DFT results

formula; space group; case; method; remark; result; experimental value
Au2 Br3 Cl1; Pm; -; HISS; doubtful: the run may have ended in a false, metastable or unconverged electronic or spin state; theoretical band-gap energy 0.00 eV; -
scheelite-type CaMoO4; I41/a; +3% biaxial strain in the (110) plane, other dimensions held; DFT-PBEsol; -; static k value 13.6; unstrained CaMoO4 (I41/a): static permittivity = 10.79
Al5 As1 P3 Sb1; R3m; -; DFT-PBEsol; -; compression modulus 75 GPa; -
Bi1 Cu1 Rb2; Cmcm; -; DFT-PBEsol; without LO-TO splitting; ω_max(Γ) 219 cm⁻¹; -
In2 Rh1; Cmc21; -; DFT-r2SCAN; -; wavenumber of the lowest-lying optical phonon at the Brillouin zone centre (negative if imaginary) 32.05 cm⁻¹; -
Zr2Fe; Cmcm; -; DFT-r2SCAN; doubtful; E_form 0.01 eV atom⁻¹; -
Hf1 Ni1 Si2; P4/nmm; -; DFT-r2SCAN; -; "basal-plane ρe-ph at room temperature 19.06 uOhm cm; c-axis resistivity due to electron-phonon scattering at room temperature 34.96 uOhm cm; electron-phonon coupling strength λ 0.335; conduction-electron mean free path at room temperature 6.537 nm"; -
Cd4Hg2STe5; P3m1; -; DFT-HSE06; -; theoretical minimum vertical band gap 0.388 eV; -
Al2 Mg3 Pd4; P-3m1; -; DFT (LDA); -; volume 14.7 Å³ per atom; -
La1 Pd1 Si1; P-6m2; -; vdW-DF-cx; doubtful: it relaxed to a cell whose proportions differ from the given one's by over 8%; wavenumber of the lowest-lying optical phonon at the Brillouin zone centre (negative if imaginary) 109.6 cm⁻¹; -
C3 Hf2 N1 V2; Pmmm; -; DFT-HSE06; -; electronic DOS in a window of about ±0.2 eV centered on the Fermi energy 0.263 states/eV per atom; -
Bi1 I6 In2 Rb1; R3; -; DFT-PBEsol; -; CBM effective mass 1.00 m₀; -
Al1 Au1 Nb1; P-6m2; -; GAM; -; "electronic DOS in a window of about ±0.2 eV centered on the Fermi energy 0.738 states/eV per atom; mean Fermi velocity ⟨vF⟩ 2.737 10⁵ m/s; unscreened plasma energy averaged over polarisation directions 3.220 eV; free-carrier plasma energy in the ab plane 3.395 eV; intraband plasma frequency ωp (E ∥ c) 2.838 eV; ρ0λ averaged over transport directions 14.75 10⁻¹⁶ Ω m²"; -
Al1 O4 P1; P21; under biaxial strain of +1.2% in the (001) plane; SOGGA; -; volume 16.1 Å³ per atom; unstrained Al1 O4 P1 (P3121): volume = 12.86 Å³/atom (diffraction)
Al3 P1 Te2; I4/mmm; -; DFT-HSE06; doubtful: it relaxed to a cell whose proportions differ from the given one's by over 8%; E_form -0.29 eV atom⁻¹; -
As1 Cu2 Li1 S4; I-42m; -; r²SCAN+SOC; -; E_form -0.53 eV atom⁻¹; -
Cd1 Hf1 Zn1; P4/nmm; cell parameters taken from HfAgZn; DFT-r2SCAN; -; "avg. NN distance rNN 2.770 Å; average distance from the Cd site to its 14 nearest neighbors 3.027 Å"; -
SiO2; P21/c; -1.5% biaxial strain in the (100) plane; DFT-PBEsol; -; "wavenumber of the lowest-lying optical phonon at the Brillouin zone centre (negative if imaginary) 21.75 cm⁻¹; mean high-frequency relative permittivity 2.279; n_avg (long-wavelength limit, mean over directions) 1.510"; "unstrained SiO2 (amorphous): electronic permittivity = 2.15 (high-frequency dielectric constant); unstrained SiO2 (tridymite): refractive index = 1.47 (average)"
TiNb5W2Al4; I4mm; -; DFT-HSE06; -; electronic DOS in a window of about ±0.4 eV centered on the Fermi energy 0.528 states/eV per atom; -
F; R-3m; under an applied pressure of 6 GPa; r²SCAN+D3(BJ); doubtful; volume 10.7 Å³ per atom; -
Li7O2I3; I4/mmm; -; DFT-PBEsol; -; static k value 11.4; -
SrCaPt3Zn; R3m; -; BEEF-vdW; -; volume 20.1 Å³ per atom; -
Ca1 S2 Se2 Zn3; Amm2; -; DD-PBE0; -; theoretical band-gap energy 2.37 eV; -
rhombohedral Bi2Te3; R-3m; +3% uniaxial strain along [11-20]; RS-DDH; -; theoretical band-gap energy 0.48 eV; unstrained Bi2Te3 (rhombohedral, R-3m): band gap = 0.14 eV (ceramic, 300 K, FTIR optical absorption)